DFT results

Pb2ScNbO6 (Amm2) by MACE-MPA-0 (machine-learned potential) => volume 14.5 Å^3/atom
indium gallium nitride InGaN2 (Cm), under uniaxial strain of +1% in the [010] direction by PBE => reciprocal of the direction-averaged inverse hole effective mass 0.145 mₑ, strain-induced change in total energy 0.802 meV per atom, uniaxial stress σ (positive in tension) 1.929 GPa
Sn3C9Si4 (P3m1) by PET-OMat-S (machine-learned potential) => formation energy per atom 1.02 eV atom⁻¹
Pd-Pt compound PdPt2 (P6_3/mmc) by SevenNet-l3i5 (machine-learned potential) => volume 15.9 Å^3/atom
Pt-Cu-Al compound Pt2CuAl6 (I4/mmm), (001) plane strained biaxially by +1.5% by revPBE => near-Fermi-level density of states (DOS, window half-width ≈ 0.2 eV) 0.366 states/eV per atom
potassium tetrafluoropalladate(II) (I4/mmm) by MACE-MPA-0 (machine-learned potential) => volume 17.9 Å^3/atom
tantalum niobium selenide TaNbSe8 (P422) by PBEsol => volume 22.1 Å^3/atom
Pb4SSeTe2 (Pmm2), -1.6% biaxial strain in the (001) plane by optB86b-vdW (remark: doubtful: the result may have an error that comes from the set-up or the analysis) => m_e* 0.13 mₑ
delta-molybdenum mononitride (P6_3mc), (0001) plane strained biaxially by +1.6% by optB86b-vdW => near-Fermi-level density of states (DOS, window half-width ≈ 0.4 eV) 0.381 states/eV per atom
GeBiSbS4 (R3m) by LDA (remark: doubtful: the gap is so narrow that the bands may be inverted) => reciprocal of the direction-averaged inverse hole effective mass 0.243 mₑ
zinc blende hafnium(IV) carbide (F-43m), under uniaxial strain of +2.4% in the [111] direction by PBEsol => wavenumber of the lowest-lying optical phonon at the Brillouin zone centre (negative if imaginary) 552.5 cm^-1
copper(I) gallium oxide (R3m) by SevenNet-l3i5 (machine-learned potential) => Hill shear modulus 18.59 GPa, VRH-averaged elastic modulus E 52.54 GPa, single-crystal elastic constant C11 132.7 GPa, single-crystal elastic constant C12 85.26 GPa, single-crystal elastic constant C13 86.00 GPa, single-crystal elastic constant C33 127.6 GPa
W2Mo2SSe7 (Pm) by r2SCAN+D3(BJ) (remark: doubtful) => m_e* 0.54 mₑ
1T-stannic selenide by PET-MAD-S 1.6+D3(BJ) (machine-learned potential) => volume 26.1 Å^3/atom [lab value: volume = 25.73 Å³/atom (diffraction)]
indium zinc germanide In2ZnGe (Cmcm), in the unit cell of Na2ZnGe by PBE => average nearest-neighbor distance 2.879 angstrom, avg. NN distance at the In site (13 neighbors) 3.355 angstrom
scandium aluminum nitride Sc5AlN6 (C2/m) by PBE => lattice parameter along the a axis 13.76 angstrom, lattice constant b 3.152 angstrom, lattice constant c 6.295 angstrom, calculated density 4.196 g/cm^3, average nearest-neighbor distance 2.194 angstrom, conventional-cell β 103.2 deg
chalcopyrite zinc germanium diarsenide by PBEsol => volume 22.4 Å^3/atom [lab value: volume = 22.40 Å³/atom (diffraction)]
nickel hexathiohypodiphosphate (C2/m), under uniaxial strain of +2% in the [100] direction by PBE+D3(BJ) (remark: not the ground state) => lattice parameter along the a axis 5.878 angstrom, lattice constant b 9.920 angstrom, lattice constant c 6.449 angstrom, calculated density 3.453 g/cm^3, average nearest-neighbor distance 2.122 angstrom, shortest S–neighbor distance in the first coordination shell 2.048 angstrom [lab value: NiPS3 (monoclinic layered, C2/m): a = 5.816, b = 10.074, c = 6.621 Å (single crystal, 293 K, single-crystal XRD, on the paper's own axes)]
scandium gallium nitride ScGaN2 (P3m1) by PET-OMAD-S+D3(BJ) (machine-learned potential) => formation energy per atom -1.20 eV atom⁻¹
TlPbI2Br (P4/mmm) by BLYP => calculated minimum direct band gap 1.645 eV
scandium silver oxide ScAgO3 (Pm-3m) by WC (remark: doubtful) => near-Fermi-level density of states (DOS, window half-width ≈ 0.2 eV) 0.243 states/eV per atom
TiTa2NbN4 (R3m) by PET-MAD-S 1.6 (machine-learned potential) => formation energy per atom -1.30 eV atom⁻¹
magnesium molybdate (Cmcm) by PBEsol => volume 13.1 Å^3/atom [lab value: MgMoO4 (C2/m): volume = 13.23 Å³/atom (293 K, diffraction)]
cadmium manganese oxide Cd3MnO4 (Pm-3m) by MACE-MPA-0 (machine-learned potential) => Debye temperature Θ_D from the average sound velocity 359.1 K
barium lead zirconium oxide BaPbZr2O6 (Pmm2), (001) plane strained biaxially by +3% by r²SCAN => maximum distance from Ba to its first-shell neighbors 3.126 angstrom, perpendicular strain ε_⊥ along the (001) normal -1.876 %
In3Al4P3As4 (R3m), (0001) plane strained biaxially by -0.8% by PET-OMAD-S+D3(BJ) (machine-learned potential) => strain-induced change in total energy 1.346 meV per atom, ⟨σ_∥⟩ (tension positive) -1.169 GPa
ScCrO3 (P4mm), at 6 GPa by SevenNet-0 (machine-learned potential) => volume 11.2 Å^3/atom
hafnium platinum selenide HfPtSe4 (P2/m) by PBE+D3(BJ) => lattice parameter along the a axis 5.882 angstrom, lattice constant b 3.743 angstrom, lattice constant c 6.110 angstrom, calculated density 8.519 g/cm^3, average nearest-neighbor distance 2.575 angstrom, conventional-cell β 92.25 deg
ZrN (P63/mmc), -1.5% biaxial strain in the (0001) plane by r²SCAN (remark: doubtful) => mean Fermi speed 4.748 10⁵ m/s
Pt3Al (Pm-3m), +1.6% biaxial strain in the (001) plane, other dimensions held by r²SCAN => average nearest-neighbor distance 2.773 angstrom, shortest Al–neighbor distance in the first coordination shell 2.773 angstrom, maximum distance from Al to its first-shell neighbors 2.795 angstrom
Mo-Ru-Al compound MoRu2Al (Fm-3m) by PBE => calculated density 9.444 g/cm^3, average nearest-neighbor distance 2.648 angstrom, lattice parameter along the a axis 6.115 angstrom, avg. NN distance at the Mo site (8 neighbors) 2.648 angstrom
AlIn4GaTe3Se3, 2D sheet, -1.5% equibiaxial in-plane strain by r²SCAN => average nearest-neighbor distance 2.577 angstrom, thickness excluding van der Waals radii 5.548 angstrom, shortest Ga–neighbor distance in the first coordination shell 2.504 angstrom, maximum distance from Ga to its first-shell neighbors 2.704 angstrom